DFT results

When the (110) surface plane of orthorhombic GeSe₂S (space group No. 33) is calculated with DFT (r2SCAN), the specific surface energy is 0.37 J/m^2.
When orthorhombic Sr₂Mg₃O₅ (space group No. 71) is calculated with DFT (r2SCAN), the net spin moment is 0.00 μB/atom.
We ran DFT (r2SCAN) on CuMgAuO2 (space group P21/c) and found that its net spin moment is 0.00 μB/atom.
When orthorhombic MnNBr (space group No. 59) is calculated with r²SCAN+rVV10, the modulus of rigidity is 36 GPa and the E-modulus is 89 GPa.
When the (0001) surface plane of hexagonal Ni₄Sb₃Te₂ (space group No. 194) (spin polarisation off) is calculated with DFT (r2SCAN), the E_vac − EF is 4.69 eV.
When rhombohedral LiCa₁₂Ni₅Al₂O₂₄ (space group No. 155) is calculated with DFT (r2SCAN), the enthalpy of formation is -2.52 eV atom⁻¹.
When tetragonal Mn₂CoGe (space group No. 119) is calculated with DFT (r2SCAN), the maximum atomic magnetic moment μ_max is 3.34 Bohr magnetons, the saturation magnetic polarisation Js is 0.23 T and the magnitude of the spin polarization at the Fermi level is 82 %. As measured, Mn2CoGe (F-43m) has a saturation moment per atom of 0.7475 μB (polycrystal, 5 K, SQUID).
When CuMgO2 (space group P4/mmm) is calculated with r²SCAN linear response (remark: above the gap, and may be far too high), the energy width of the spin-wave dispersion from a linear-response (LR) calculation is 636 meV.